Simulation summary

Boltzmann equation in r²SCAN run on BaSrCoN2 (C2/m, #12) finished: proportion of κL due to wave-like phonon tunnelling at 300 K (Boltzmann equation, r2SCAN) = 10.87 %, r2SCAN average phonon linewidth-to-frequency ratio at 300 K = 4.2 %
Boltzmann equation in r²SCAN+rVV10 run on Cu2HgSnTe2Se2 (C2, #5) finished: proportion of κL due to wave-like phonon tunnelling at 300 K (Boltzmann equation, r2SCAN) = 4.25 %, r2SCAN BTE mode-averaged phonon linewidth normalized by frequency at 300 K = 3.36 %
Boltzmann equation in r²SCAN run on chalcopyrite CuGaS2 (I-42d) finished: proportion of κL due to wave-like phonon tunnelling at 300 K (Boltzmann equation, r2SCAN) = 1.51 %, ratio of maximum to minimum directional lattice thermal conductivity at 300 K from the Boltzmann transport equation with the r2SCAN functional = 1.13, lattice contribution to the thermal conductivity along the least conducting axis at 300 K, calculated by solving the BTE with the r²SCAN functional = 10.67 W m-1 K-1, r2SCAN BTE mode-averaged phonon linewidth normalized by frequency at 300 K = 2.78 %, κl,avg (300 K, phonon BTE, r2SCAN) = 11.14 W m-1 K-1; vs lab value: thermal conductivity = 9.3 W/(m K) (295 K)
Boltzmann equation in r²SCAN run on Sc4Te5Se (C2/m) finished: proportion of κL due to wave-like phonon tunnelling at 300 K (Boltzmann equation, r2SCAN) = 5.00 %, r2SCAN BTE mode-averaged phonon linewidth normalized by frequency at 300 K = 2.10 %
Boltzmann equation in r²SCAN run on Cd3MnTe4 (Pmm2) finished: proportion of κL due to wave-like phonon tunnelling at 300 K (Boltzmann equation, r2SCAN) = 1.49 %, r2SCAN average phonon linewidth-to-frequency ratio at 300 K = 2.0 %
Boltzmann equation in r²SCAN+rVV10 run on As2OSe2 (P-1, #2) finished: proportion of κL due to wave-like phonon tunnelling at 300 K (Boltzmann equation, r2SCAN) = 10.00 %, ratio of maximum to minimum directional lattice thermal conductivity at 300 K from the Boltzmann transport equation with the r2SCAN functional = 2.62, lattice contribution to the thermal conductivity along the least conducting axis at 300 K, calculated by solving the BTE with the r²SCAN functional = 0.80 W m-1 K-1, r2SCAN BTE mode-averaged phonon linewidth normalized by frequency at 300 K = 2.20 %, κl,avg (300 K, phonon BTE, r2SCAN) = 1.38 W m-1 K-1
Boltzmann equation in r²SCAN run on ordered CdSe0.75S0.25 (R3m, #160) finished: proportion of κL due to wave-like phonon tunnelling at 300 K (Boltzmann equation, r2SCAN) = 2.00 %, ratio of maximum to minimum directional lattice thermal conductivity at 300 K from the Boltzmann transport equation with the r2SCAN functional = 1.01, lattice contribution to the thermal conductivity along the least conducting axis at 300 K, calculated by solving the BTE with the r²SCAN functional = 6.02 W m-1 K-1, r2SCAN BTE mode-averaged phonon linewidth normalized by frequency at 300 K = 2.40 %, average lattice thermal conductivity at 300 K (r2SCAN) = 6.05 W m-1 K-1
Boltzmann equation in r²SCAN+rVV10 run on Cu2ZnSiTe2S2 (C2, #5) finished: proportion of κL due to wave-like phonon tunnelling at 300 K (Boltzmann equation, r2SCAN) = 1.21 %, ratio of maximum to minimum directional lattice thermal conductivity at 300 K from the Boltzmann transport equation with the r2SCAN functional = 1.08, lattice contribution to the thermal conductivity along the least conducting axis at 300 K, calculated by solving the BTE with the r²SCAN functional = 5.88 W m-1 K-1, r2SCAN BTE mode-averaged phonon linewidth normalized by frequency at 300 K = 2.10 %, κl,avg (300 K, phonon BTE, r2SCAN) = 6.14 W m-1 K-1
Boltzmann equation in r²SCAN run on Li2GeO3 (Cmc21, #36) finished: proportion of κL due to wave-like phonon tunnelling at 300 K (Boltzmann equation, r2SCAN) = 2.65 %, ratio of maximum to minimum directional lattice thermal conductivity at 300 K from the Boltzmann transport equation with the r2SCAN functional = 1.74, lattice contribution to the thermal conductivity along the least conducting axis at 300 K, calculated by solving the BTE with the r²SCAN functional = 9.86 W m-1 K-1, r2SCAN BTE mode-averaged phonon linewidth normalized by frequency at 300 K = 1.45 %, average lattice thermal conductivity at 300 K (r2SCAN) = 13.0 W m-1 K-1
Boltzmann equation in r²SCAN run on Mg2PN3 (Cmc21, #36) finished: proportion of κL due to wave-like phonon tunnelling at 300 K (Boltzmann equation, r2SCAN) = 1.52 %, ratio of maximum to minimum directional lattice thermal conductivity at 300 K from the Boltzmann transport equation with the r2SCAN functional = 1.40, lattice contribution to the thermal conductivity along the least conducting axis at 300 K, calculated by solving the BTE with the r²SCAN functional = 22.46 W m-1 K-1, r2SCAN BTE mode-averaged phonon linewidth normalized by frequency at 300 K = 0.90 %, average lattice thermal conductivity at 300 K (r2SCAN) = 27.47 W m-1 K-1
Boltzmann equation in r²SCAN run on Gd3CdAlS7 (P63, #173) finished: proportion of κL due to wave-like phonon tunnelling at 300 K (Boltzmann equation, r2SCAN) = 16.63 %, r2SCAN average phonon linewidth-to-frequency ratio at 300 K = 2.7 %
Boltzmann equation in r²SCAN run on Na2Ca2Si5O13 (P-1, #2) finished: proportion of κL due to wave-like phonon tunnelling at 300 K (Boltzmann equation, r2SCAN) = 41.00 %, ratio of maximum to minimum directional lattice thermal conductivity at 300 K from the Boltzmann transport equation with the r2SCAN functional = 1.54, lattice contribution to the thermal conductivity along the least conducting axis at 300 K, calculated by solving the BTE with the r²SCAN functional = 1.33 W m-1 K-1, r2SCAN BTE mode-averaged phonon linewidth normalized by frequency at 300 K = 3.60 %, average lattice thermal conductivity at 300 K (r2SCAN) = 1.77 W m-1 K-1
Boltzmann equation in r²SCAN+rVV10 run on Bi2Se2S (R-3m, #166) finished: proportion of κL due to wave-like phonon tunnelling at 300 K (Boltzmann equation, r2SCAN) = 6.00 %, ratio of maximum to minimum directional lattice thermal conductivity at 300 K from the Boltzmann transport equation with the r2SCAN functional = 3.32, lattice contribution to the thermal conductivity along the least conducting axis at 300 K, calculated by solving the BTE with the r²SCAN functional = 0.92 W m-1 K-1, r2SCAN BTE mode-averaged phonon linewidth normalized by frequency at 300 K = 3.20 %, κl,avg (300 K, phonon BTE, r2SCAN) = 2.34 W m-1 K-1
Boltzmann equation in r²SCAN+rVV10 run on AgZnGaSe3 (Cm, #8) finished: proportion of κL due to wave-like phonon tunnelling at 300 K (Boltzmann equation, r2SCAN) = 6.00 %, ratio of maximum to minimum directional lattice thermal conductivity at 300 K from the Boltzmann transport equation with the r2SCAN functional = 1.59, lattice contribution to the thermal conductivity along the least conducting axis at 300 K, calculated by solving the BTE with the r²SCAN functional = 1.47 W m-1 K-1, r2SCAN BTE mode-averaged phonon linewidth normalized by frequency at 300 K = 3.40 %, r²SCAN+rVV10 κl,avg at T = 300 K = 1.84 W m-1 K-1
Boltzmann equation in r²SCAN+rVV10 run on Y3InTe2 (Immm, #71) finished: proportion of κL due to wave-like phonon tunnelling at 300 K (Boltzmann equation, r2SCAN) = 1.78 %, r2SCAN BTE mode-averaged phonon linewidth normalized by frequency at 300 K = 0.62 %
Boltzmann equation in r²SCAN run on MgIn2N2 (R-3m, #166) finished: proportion of κL due to wave-like phonon tunnelling at 300 K (Boltzmann equation, r2SCAN) = 2.00 %, ratio of maximum to minimum directional lattice thermal conductivity at 300 K from the Boltzmann transport equation with the r2SCAN functional = 1.07, minimum over directions of the r2SCAN lattice thermal conductivity (LTC) at 300 K = 9.24 W m-1 K-1, r2SCAN BTE mode-averaged phonon linewidth normalized by frequency at 300 K = 2.80 %, κl,avg (300 K, phonon BTE, r2SCAN) = 9.66 W m-1 K-1
Boltzmann equation in r²SCAN run on CaCu2O4 (I41/a, #88) finished: proportion of κL due to wave-like phonon tunnelling at 300 K (Boltzmann equation, r2SCAN) = 1.96 %, ratio of maximum to minimum directional lattice thermal conductivity at 300 K from the Boltzmann transport equation with the r2SCAN functional = 1.33, lattice contribution to the thermal conductivity along the least conducting axis at 300 K, calculated by solving the BTE with the r²SCAN functional = 15.01 W m-1 K-1, r2SCAN BTE mode-averaged phonon linewidth normalized by frequency at 300 K = 0.96 %, average lattice thermal conductivity at 300 K (r2SCAN) = 16.7 W m-1 K-1
Boltzmann equation in r²SCAN run on Na2Sn(C2O4)2 (C2/c, #15) finished: proportion of κL due to wave-like phonon tunnelling at 300 K (Boltzmann equation, r2SCAN) = 40.52 %, ratio of maximum to minimum directional lattice thermal conductivity at 300 K from the Boltzmann transport equation with the r2SCAN functional = 1.42, lattice contribution to the thermal conductivity along the least conducting axis at 300 K, calculated by solving the BTE with the r²SCAN functional = 0.76 W m-1 K-1, r2SCAN BTE mode-averaged phonon linewidth normalized by frequency at 300 K = 7.22 %, average lattice thermal conductivity at 300 K (r2SCAN) = 0.877 W m-1 K-1
Boltzmann equation in r²SCAN+rVV10 run on SrW4O12 (Im-3m, #229) finished: proportion of κL due to wave-like phonon tunnelling at 300 K (Boltzmann equation, r2SCAN) = 4.96 %, r2SCAN BTE mode-averaged phonon linewidth normalized by frequency at 300 K = 1.37 %
Boltzmann equation in r²SCAN run on ordered Mg0.5Cd0.5Se (P-4m2, #115) finished: proportion of κL due to wave-like phonon tunnelling at 300 K (Boltzmann equation, r2SCAN) = 0.78 %, ratio of maximum to minimum directional lattice thermal conductivity at 300 K from the Boltzmann transport equation with the r2SCAN functional = 1.21, lattice contribution to the thermal conductivity along the least conducting axis at 300 K, calculated by solving the BTE with the r²SCAN functional = 6.66 W m-1 K-1, r2SCAN BTE mode-averaged phonon linewidth normalized by frequency at 300 K = 1.11 %, average lattice thermal conductivity at 300 K (r2SCAN) = 7.61 W m-1 K-1
Boltzmann equation in r²SCAN run on LiH (Fm-3m) finished: proportion of κL due to wave-like phonon tunnelling at 300 K (Boltzmann equation, r2SCAN) = 1.03 %, ratio of maximum to minimum directional lattice thermal conductivity at 300 K from the Boltzmann transport equation with the r2SCAN functional = 1.00, lattice contribution to the thermal conductivity along the least conducting axis at 300 K, calculated by solving the BTE with the r²SCAN functional = 22.56 W m-1 K-1, r2SCAN BTE mode-averaged phonon linewidth normalized by frequency at 300 K = 2.65 %, average lattice thermal conductivity at 300 K (r2SCAN) = 22.6 W m-1 K-1; vs lab value: thermal conductivity = 14.3 W/(m K) (single crystal, 300 K)
Boltzmann equation in r²SCAN run on ZnRuO4 (P2/c, #13) finished: proportion of κL due to wave-like phonon tunnelling at 300 K (Boltzmann equation, r2SCAN) = 7.03 %, r2SCAN BTE mode-averaged phonon linewidth normalized by frequency at 300 K = 2.53 %
Boltzmann equation in r²SCAN run on calcite-type ScBO3 finished: proportion of κL due to wave-like phonon tunnelling at 300 K (Boltzmann equation, r2SCAN) = 2.29 %, ratio of maximum to minimum directional lattice thermal conductivity at 300 K from the Boltzmann transport equation with the r2SCAN functional = 1.07, lattice contribution to the thermal conductivity along the least conducting axis at 300 K, calculated by solving the BTE with the r²SCAN functional = 17.13 W m-1 K-1, r2SCAN BTE mode-averaged phonon linewidth normalized by frequency at 300 K = 1.09 %, average lattice thermal conductivity at 300 K (r2SCAN) = 17.9 W m-1 K-1; vs lab value: thermal conductivity = 23 W/(m K) (along c, 300 K, absolute steady-state longitudinal heat flow)
Boltzmann equation in r²SCAN+rVV10 run on SiAsS (P-1, #2) finished: proportion of κL due to wave-like phonon tunnelling at 300 K (Boltzmann equation, r2SCAN) = 0.62 %, ratio of maximum to minimum directional lattice thermal conductivity at 300 K from the Boltzmann transport equation with the r2SCAN functional = 13.61, lattice contribution to the thermal conductivity along the least conducting axis at 300 K, calculated by solving the BTE with the r²SCAN functional = 1.43 W m-1 K-1, r2SCAN BTE mode-averaged phonon linewidth normalized by frequency at 300 K = 0.88 %, r²SCAN+rVV10 κl,avg at T = 300 K = 9.38 W m-1 K-1